Q: What does r2SCAN give for Ba2CaRuSb3 in P1?
A: The decomposition energy (negative if stable) is 75 meV atom⁻¹, the E_coh is 3.83 eV atom⁻¹ and the DOS at the Fermi level is 0.25 per eV per atom.

Q: What does r2SCAN+rVV10 give for Mn2Sn in #225?
A: The mean atomic volume is 21.5 Å³ per atom.
As measured, Mn2Sn (P63/mmc) has a volume of 15.48 Å³/atom (diffraction).